DFT results

rVV10 gives ZrSn3Se8 in P-3m1 (+0.75% biaxial strain in the (0001) plane) a cell volume per atom of 27.0 Å³/atom.
WC gives a two-dimensional crystal of tellurium monoiodide (TeI) an electron affinity (EA) of 4.62 eV.
PBEsol gives Ga3AlBa4Si4H4 in No. 156 a mass per unit volume of 4.681 g/cm3, an average nearest-neighbour interatomic distance of 2.127 Å, a lattice parameter a of 8.523 Å, a unit-cell parameter c of 5.085 Å and an avg. NN distance at the Ba site (3 neighbors) of 2.534 Å.
TPSS predicts that BiTiO3 in R3m (remark: doubtful: it includes the strain energy of another functional's geometry) has an E_f of -2.06 eV atom⁻¹.
PET-OMAD-S (machine-learned potential) predicts that TlCl in Fm-3m (+2.25% uniaxial strain along [001]) has a ΔE vs. the undeformed cell of 2.123 meV/atom and a σ_uniaxial (tensile > 0) of 0.904 GPa.
PET-OMat-S (machine-learned potential) gives Al7N2P3As2 in No. 44 (remark: without LO-TO splitting) a highest-frequency Γ mode without LO–TO splitting of 530 cm⁻¹.
PBEsol gives thorium monocarbide (ThC) in No. 225 (keeping the ThN lattice) a D(E) averaged from about 0.2 eV below to about 0.2 eV above EF of 0.606 states/eV per atom, a mean Fermi velocity ⟨vF⟩ of 5.514 10⁵ m/s, a VRH shear modulus G of 80.49 GPa, a polycrystalline Young's modulus (Hill) of 211.4 GPa, a stiffness matrix element C11 of 319.6 GPa and a stiffness matrix element C12 of 123.6 GPa.
r²SCAN gives HgBa in No. 221 (remark: without LO-TO splitting) a highest-frequency Γ mode without LO–TO splitting of 72 cm⁻¹.
PBE predicts that CuOsZr2 in No. 123 (under uniaxial strain of +1.6% in the [110] direction) has a lattice parameter a of 3.279 Å, a unit-cell parameter c of 6.597 Å, a mass per unit volume of 10.21 g/cm3, an average nearest-neighbour interatomic distance of 2.824 Å, a minimum first-shell coordination distance d_min of Cu of 2.830 Å and a longest Cu–neighbour distance in the first coordination sphere of 2.869 Å.
r²SCAN gives MgCdSe2 in R3m (+1% biaxial strain in the (10-10) plane, other dimensions held) (remark: without LO-TO splitting) a highest-frequency Γ mode without LO–TO splitting of 272 cm⁻¹.
PBEsol predicts that WMoO6 in P21 (+2.4% biaxial strain in the (001) plane) has a cell volume per atom of 14.0 Å³/atom.
GW (G0W0 from PBEsol) predicts that Zn2SSe in P3m1 has a theoretical lowest direct bandgap of 2.608 eV.
PW91 predicts that germanium-II (remark: doubtful: it includes the strain energy of another functional's geometry) has an E − E_lonsdaleite of 224.5 meV/atom.
LDA gives In4Te2SeS in P3m1 (+1.5% biaxial strain in the (0001) plane) a ΔE vs. the undeformed cell of 2.534 meV/atom and a mean in-plane normal stress in the tension-positive convention of 0.938 GPa.
PBE gives Ni2PdTiSi4 in No. 6 (under +3.6% shear between [001] and [010]) a theoretical energy gap of 0.00 eV.
LDA gives anti-CdCl2-type Cs2O in R-3m (-1.2% biaxial strain in the (0001) plane) (remark: without LO-TO splitting) a highest-frequency Γ mode without LO–TO splitting of 335 cm⁻¹.
r²SCAN+D3(BJ) predicts that Mg2PrCu9 in P63/mmc (remark: doubtful: it includes the strain energy of another functional's geometry) has an E_f of -0.08 eV atom⁻¹.
WC gives VWO4 in No. 119 a D(E) averaged from about 0.2 eV below to about 0.2 eV above EF of 0.536 states/eV per atom, a spin polarization P close to the Fermi level of 73.79 % and a maximum atom-resolved spin moment of 1.938 Bohr magnetons.
BKS (force field) predicts that α-cristobalite SiO2 in P41212 has a cell volume per atom of 13.2 Å³/atom. Experiment gives SiO2 (P41212) a volume of 14.11 Å³/atom (10 K, diffraction).
PBEsol gives Sn4AgAu3 in No. 10 (remark: doubtful: it includes the strain energy of another functional's geometry) an E_f of -0.15 eV atom⁻¹.
LDA gives lead(IV) iodide (PbI4) in No. 215 a cell volume per atom of 40.2 Å³/atom.
PBE predicts that SnZrSr2O6 in No. 87 (remark: doubtful) has a mh* (harmonic average over directions) of 2.352 m_0.
PET-OMat-S (machine-learned potential) predicts that TiSi4C5 in No. 160 has a VRH shear modulus G of 120.4 GPa, a polycrystalline Young's modulus (Hill) of 298.9 GPa, a stiffness matrix element C11 of 407.9 GPa, a stiffness matrix element C12 of 98.35 GPa, a stiffness matrix element C13 of 73.10 GPa and a stiffness matrix element C33 of 426.4 GPa.
LDA predicts that ordered PbS0.5Se0.5 in No. 166 has a bulk modulus of 62 GPa.